[r²SCAN+rVV10] Cr2SeCl8 (C2/m): D_calc = 2.94 g/cm³, energy above the lowest-energy combination of other phases = 69 meV atom⁻¹, cohesion energy = 3.09 eV/atom
[r²SCAN+rVV10] orthorhombic Tl2TiO3 (Pnma): formation enthalpy = -2.09 eV/atom
[GGA-PBE] hexagonal WSe2 (P63/mmc): average volume per atom = 24.3 A^3/atom; vs expt.: volume = 20.26 Å³/atom (diffraction)
[GGA-PBE] orthorhombic YNiZn (Pnma): formation enthalpy = -0.46 eV/atom
[r²SCAN+U] orthorhombic VO (Amm2): D_calc = 5.55 g/cm³; vs expt.: VO (Fm-3m): density = 5.76 g/cm³ (288 to 298 K)
[r²SCAN+rVV10] Mo2S3 (P21/m): largest atomic magnetic moment = 0.10 μB, saturation magnetisation μ_0M_s = 0.02 T, abs((N_↑ − N_↓)/(N_↑ + N_↓)) at EF = 31 %, ferromagnetic stabilization energy relative to the lowest competing magnetic order = 3 meV per magnetic atom
[r²SCAN fit to orders, Monte Carlo] tetragonal CoMnS2 (I-42d), transition: Curie: TC (energy-mapping method) = 401 K
[r²SCAN+rVV10] tetragonal Ta4NiP (P4/mcc): average volume per atom = 15.3 A^3/atom
[r²SCAN+rVV10] hexagonal KCuTe (P63/mmc): average volume per atom = 27.9 A^3/atom; vs expt.: volume = 28.57 Å³/atom (diffraction)
[r²SCAN+rVV10] tetragonal LiMnVF6 (P42nm): D_calc = 3.67 g/cm³, energy above the lowest-energy combination of other phases = -3 meV atom⁻¹, cohesion energy = 4.87 eV/atom; vs expt.: LiMnVF6 (trigonal, LiMnGaF6 type, P321): density = 3.705 g/cm³ (X-ray density)
[GGA-PBE] rhombohedral ZnMnO3 (R3c): formation enthalpy = -1.50 eV/atom
[r2SCAN meta-GGA] monoclinic La2MnGaO6 (C2/m): net spin moment = 0.00 μB/atom
[an optimally tuned hybrid with PBEsol's permittivity] hexagonal TmHCl2 (P63/mmc), permittivity: PBEsol (remark: 4f levels left out): calculated electronic band gap = 6.61 eV
[r2SCAN meta-GGA] orthorhombic Mn2O3 (Pmma): D_calc = 5.22 g/cm³, energy above the lowest-energy combination of other phases = 77 meV atom⁻¹, cohesion energy = 4.99 eV/atom, density of states at the Fermi level = 0.04 per eV per atom; vs expt.: Mn2O3 (phase not stated): density = 4.9 g/cm³, cohesive energy = 4.71 eV per atom (heats of formation)
[r2SCAN meta-GGA] monoclinic NpGe2 (C2/c): formation enthalpy = -0.46 eV/atom
[r2SCAN meta-GGA] TaOs3 (Pm-3m): shear modulus G = 180 GPa, Young's modulus of elasticity = 462 GPa